crystal  symmetry  case  observed  functional  remark  calculated band gap [eV]
In₄Ga₂Te₃Se₃  P3m1  +2.4% biaxial (0001) strain at constant perpendicular cell length  -  r2SCAN+D3(BJ)  -  0.31
TaPt₆Pb  Amm2  -  -  PBEsol  -  0.00
CaO2  I41/amd  -  -  HSE12  doubtful  1.37
In₇Te  Fm3̄m  -0.8% uniaxial deformation along [111]  -  r²SCAN  -  0.00
HfRuRhIn  P4/nmm  -  -  r²SCAN  -  0.00
AuCuGaAl  F4̄3m  with the lattice vectors of NiCuGaAl  -  HSEsol+SOC  -  0.00
CsY5S8  C2/m  on the lattice of CsIn5S8  -  HSE06  -  2.80
SnGe₃Se₃Te  Amm2  +2% biaxial (100) strain at constant perpendicular cell length  -  r2SCAN0  -  1.13
Ag₃PS₄  I4̄2m  -3% equibiaxial strain in (001)  unstrained Ag3PS4 (Pmn21): optical gap = 2.43 eV (at room temperature, by diffuse reflectance)  HSE06  -  2.22
Ca₂Cu₂ZnO₂S₂  I4/mmm  -  -  LDA+U  -  2.03
Ir₂Si  Fm3̄m  -  -  HSEsol  -  0.00
Ti3Nb3Pb2  R32  -  -  HSE06  -  0.00